{"compound": "L10 FePd", "space_group": "P4/mmm, no. 123", "system": "NSP calculation", "method": "WC", "remark": "doubtful: it includes the strain energy of another functional's geometry", "ΔE relative to the FM-initialized calculation [meV per Fe atom]": 723.2}
{"compound": "purple plague (AuAl2)", "method": "DFT-PBE", "density of states within about 0.2 eV of the Fermi energy [states/eV per atom]": 0.305, "average electron speed at the Fermi level [10⁵ m/s]": 11.00}
{"compound": "Y3Sc2InN6", "space_group": "P2/m", "method": "PET-OMat-S (machine-learned potential)", "remark": "without LO-TO splitting", "highest-frequency Γ mode without LO–TO splitting [cm-1]": 604}
{"compound": "In4Al2N4AsP", "space_group": "Cm", "system": "+2% uniaxial strain along [010]", "method": "DFT-r2SCAN", "unit cell dimension a [Å]": 13.15, "lattice parameter b [Å]": 3.768, "unit cell dimension c [Å]": 8.723, "mass per unit volume [g/cm^3]": 5.390, "mean nearest-neighbour distance [Å]": 2.092, "minimum first-shell distance around As [Å]": 2.368}
{"compound": "GaN", "space_group": "P63/mmc, no. 194", "system": "under an applied pressure of 3 GPa", "method": "r2SCAN+rVV10", "mean atomic volume [Å³/atom]": 14, "measured": "GaN (P63mc) at ambient pressure: volume 11.52 Å³/atom (diffraction)"}
{"compound": "HgMg2SeTe2", "space_group": "I-4m2, no. 119", "method": "PBEsol+D3(BJ)", "Debye temperature derived from elastic moduli [K]": 155.5}
{"compound": "Ruddlesden-Popper Ba2ZrO4", "space_group": "I4/mmm, no. 139", "system": "uniaxial [110] strain of -1.5%", "method": "RPBE", "calculated bandgap energy [eV]": 3.1}
{"compound": "B2NP", "space_group": "P-6m2", "system": "at 1 GPa", "method": "PBE+D3(BJ)", "directionally averaged hole effective mass (harmonic mean) [m_e]": 0.100}
{"compound": "V3PdCu3In", "space_group": "P4mm, no. 99", "method": "PET-MAD-S 1.6 (machine-learned potential)", "shear modulus (VRH average) [GPa]": 56.27, "aggregate Young's modulus Y (VRH) [GPa]": 148.9, "C11 [GPa]": 184.0, "C12 [GPa]": 111.1, "C13 [GPa]": 123.2, "C33 [GPa]": 180.4}
{"compound": "MgSiN2", "space_group": "P3m1, no. 156", "system": "(0001) biaxial strain, ε = +1%", "method": "RPBE", "remark": "doubtful", "static dielectric constant": 10, "measured": "unstrained MgSiN2 (Pna21): static permittivity 10 (powder)"}
{"compound": "ScZrCo2In", "space_group": "Cmmm", "method": "PET-OMat-S (machine-learned potential)", "K_0 [GPa]": 112}
{"compound": "L12 PdCu3", "space_group": "Pm-3m", "system": "-2% biaxial strain in the (001) plane", "method": "MEAM (force field)", "remark": "without LO-TO splitting", "highest-frequency Γ mode without LO–TO splitting [cm-1]": 222}
{"compound": "Be2C", "space_group": "Fm-3m, no. 225", "system": "uniaxial [111] strain of -0.75%", "method": "DFT-r2SCAN", "unit cell dimension a [Å]": 4.313, "mass per unit volume [g/cm^3]": 2.487, "mean nearest-neighbour distance [Å]": 1.856, "minimum first-shell distance around Be [Å]": 1.856, "maximum first-shell bond length around beryllium [Å]": 1.871, "mean transverse normal strain [%]": 0.088, "measured": "unstrained Be2C (CaF2 type, Fm-3m): a = 4.34 Å; unstrained Be2C (Fm-3m): density 2.44 g/cm³ (ceramic, true specific gravity)"}
{"compound": "K2TaNbO6", "space_group": "R-3m", "method": "DFT (LDA)", "effective mass of electrons [m_e]": 0.38}
{"compound": "CoNi3", "space_group": "R-3m, no. 166", "method": "PET-OMat-S (machine-learned potential)", "remark": "without LO-TO splitting", "highest-frequency Γ mode without LO–TO splitting [cm-1]": 294}
{"compound": "GeSb2S4", "space_group": "R3m, no. 160", "method": "DFT (LDA)", "mean atomic volume [Å³/atom]": 22}
{"compound": "B20 CoGe", "space_group": "P213", "system": "at 2 GPa", "method": "PET-MAD-S 1.6 (machine-learned potential)", "remark": "without LO-TO splitting", "highest-frequency Γ mode without LO–TO splitting [cm-1]": 300}
{"compound": "Ta5TiC6", "space_group": "Cmmm", "method": "DFT-PBEsol", "formation energy [eV/atom]": -0.8}
{"compound": "Ni2Si", "space_group": "Pnma, no. 62", "system": "(001) biaxial strain, ε = +1.5%", "method": "DFT-PBEsol", "unit cell dimension a [Å]": 4.989, "lattice parameter b [Å]": 3.756, "unit cell dimension c [Å]": 6.917, "mass per unit volume [g/cm^3]": 7.456, "mean nearest-neighbour distance [Å]": 2.299, "minimum first-shell distance around Si [Å]": 2.273, "measured": "Ni2Si (Pnma): a = 5.001, b = 3.727, c = 7.054 Å (powder, Guinier X-ray diffraction, on the paper's own axes); unstrained Ni2Si (orthorhombic, Pnma): density 7.4 g/cm³ (298 K)"}
{"compound": "Li2TaNbO6", "space_group": "Amm2, no. 38", "system": "(100) biaxial strain, ε = +3%", "method": "HSE06@PBE", "calculated bandgap energy [eV]": 5.4}
{"compound": "HfW2VN2", "space_group": "P4mm, no. 99", "system": "under an applied pressure of 2 GPa", "method": "DFT (LDA)", "ΔV/V [%]": -0.608}
{"compound": "L10 NiCu", "space_group": "P4/mmm", "system": "+1% uniaxial strain along [110]", "method": "DFT (LDA)", "mean transverse normal strain [%]": -0.404}
{"compound": "In2BSb3", "space_group": "Imm2, no. 44", "system": "uniaxial [001] strain of +1.2%", "method": "PBE+D3(BJ)", "density of states within about 0.2 eV of the Fermi energy [states/eV per atom]": 0.084, "elastic strain energy [meV atom⁻¹]": 0.778, "tension-positive uniaxial stress [GPa]": 0.692}
{"compound": "GaSc2BN4", "space_group": "Pm", "method": "DFT-PBEsol", "directionally averaged hole effective mass (harmonic mean) [m_e]": 1.135}